We ran MACE-MPA-0+D3(BJ) (machine-learned potential) on trigonal InGaSSe (#156) (ε_biax = +1.2% in the (0001) plane) and found that its strain energy is 2.321 meV per atom and its average in-plane stress (σxx + σyy)/2 (tensile > 0) is 1.172 GPa. When AlSb (aluminium antimonide) (ε_biax = +2.4% in the (111) plane) is calculated with GGA-PBEsol, the conduction-band effective mass is 0.16 m_0. Experiment gives unstrained AlSb (F-43m) an electron mass of 0.39 m_e (300 K). When cubic platinum dibismuthide is calculated with GGA-PBEsol, the lattice constant a is 6.723 Å, the ρ is 13.40 g/cc, the mean nearest-neighbour distance is 2.777 Å and the shortest interatomic distance involving Pt is 2.777 Å. Measurements on it find a = 6.697 Å (293 K, X-ray powder diffraction) and a density of 13.526 g/cm³ (pyrite, 298 K). We ran PBE+D3(BJ) on zincblende magnesium selenide (#216) and found that its static relative permittivity is 7.0. When hexagonal MoNb2N3 (#189) is calculated with r²SCAN, the computed VBM–CBM gap is 0.00 eV. We ran GGA-PBEsol on ScLuTa2O8 (P2) (+3% uniaxial strain along [001]) (remark: doubtful) and found that its conduction-band effective mass is 2.44 m_0. We ran GGA-PBEsol on Pb2NbSnO6 (P4/mmm) and found that its average DOS within approximately ±0.2 eV of the Fermi level is 0.334 states/eV per atom. We ran GGA-PBE on orthorhombic Al2Ni (#71) and found that its volume per atom is 13.5 Å³ per atom. We ran GGA-PBEsol on BiVAl2O6 (R3) and found that its formation enthalpy is -2.29 eV/atom. When zinc-blende ZnS (F-43m) is calculated with PBE+D3, the volume per atom is 19.4 Å³ per atom. As measured, it has a volume of 20.51 Å³/atom (diffraction). When cuprite red copper oxide ([110] axis strained uniaxially by +3%) is calculated with GGA-PBEsol, the minimum optical phonon frequency ω_min at the Γ point (imaginary modes negative) is 60.22 cm⁻¹. When cubic ZnF2 (zinc(II) fluoride) (#225) is calculated with PBE+D3, the formation enthalpy is -2.17 eV/atom. In experiments on ZnF2 (P42/mnm), the formation enthalpy is -736.4 kJ/mol (298 K).